Computed values

B20 RuSi (uniaxial strain ε = -0.75% along [001]) was studied in PBE, where its density equals 8.073 g/cm³, its mean distance to the nearest neighbour equals 2.399 Å, its shortest distance from Ru to its first shell of neighbours equals 2.399 Å, its longest distance from Ru to its first shell of neighbours equals 2.904 Å and its mean transverse strain equals 0.282 %. As measured, unstrained RuSi (cubic, T^4, P213) has a density of 8.3 g/cm³.
Within PBEsol, Sc$_{3}$SbSe$_{3}$Te$_{3}$ [No. 8] is found to have a density of 5.402 g/cm³, a mean distance to the nearest neighbour of 2.727 Å, a lattice constant a of 19.84 Å, a lattice constant b of 3.960 Å, a lattice constant c of 6.915 Å and a β of the conventional cell of 97.44 °.
Within PBE, Al$_{2}$AsSb [No. 115] is found to have a density of 3.885 g/cm³, a mean distance to the nearest neighbour of 2.560 Å, a lattice constant a of 4.232 Å, a lattice constant c of 5.980 Å and a mean distance from the Al site to its 4 nearest neighbours of 2.593 Å.
WC-type NbN was studied in PBE, where its density equals 8.168 g/cm³, its mean distance to the nearest neighbour equals 2.231 Å, its lattice constant a equals 2.954 Å, its lattice constant c equals 2.875 Å and its shortest distance from Nb to another atom equals 2.231 Å. Experimentally, it has a = 2.94, c = 2.79 Å (diffraction). Experimentally, NbN (hexagonal) has a density of 8.43 g/cm³.
Ga3InSb4 [Cm] was studied in PBE, where its density equals 5.332 g/cm³, its mean distance to the nearest neighbour equals 2.712 Å, its lattice constant a equals 16.58 Å, its lattice constant b equals 4.453 Å, its lattice constant c equals 7.722 Å and its β of the conventional cell equals 117.6 °.
Within PBE, γ-Si$_{3}$N$_{4}$ is found to have a density of 3.946 g/cm³, a mean distance to the nearest neighbour of 1.816 Å, a lattice constant a of 7.788 Å and a shortest distance from Si to another atom of 1.786 Å. Experiment gives it a density of 4 g/cm³ (cubic spinel, X-ray density, X-ray diffraction) and a = 7.738 Å (cubic spinel (gamma), powder, quoted from earlier experiment).
Within rVV10, Sn$_{3}$Se$_{4}$Te$_{2}$ [No. 156] is found to have a density of 5.911 g/cm³, a mean distance to the nearest neighbour of 2.859 Å, a lattice constant a of 4.019 Å, a lattice constant c of 18.62 Å and a mean distance from the Sn site to its 6 nearest neighbours of 2.879 Å.
Within PBEsol, PbGe$_{5}$C$_{6}$ [No. 156] is found to have a density of 6.876 g/cm³, a mean distance to the nearest neighbour of 1.996 Å, a lattice constant a of 3.309 Å, a lattice constant c of 16.36 Å and a mean distance from the Ge site to its 4 nearest neighbours of 2.007 Å.
TiZr$_{2}$S$_{3}$Se$_{3}$ [No. 156] was studied in PBE+D3(BJ), where its density equals 4.777 g/cm³, its mean distance to the nearest neighbour equals 2.551 Å, its lattice constant a equals 3.609 Å and its mean distance from the Zr site to its 6 nearest neighbours equals 2.604 Å.
Pt$_{3}$Co$_{5}$Fe$_{2}$ [No. 156] was studied in PBEsol, where its density equals 13.37 g/cm³, its mean distance to the nearest neighbour equals 2.485 Å, its lattice constant a equals 2.614 Å, its lattice constant c equals 20.81 Å and its mean distance from the Pt site to its 12 nearest neighbours equals 2.711 Å.
Within PBE, Pt$_{2}$VZrSi$_{2}$ [No. 31] (AFM, alternating (001) planes) is found to have a density of 10.51 g/cm³ and a mean distance to the nearest neighbour of 2.507 Å.
Hg$_{3}$Au [No. 223] was studied in r2SCAN, where its density equals 14.99 g/cm³, its mean distance to the nearest neighbour equals 2.890 Å, its lattice constant a equals 5.615 Å and its mean distance from the Hg site to its 14 nearest neighbours equals 3.263 Å.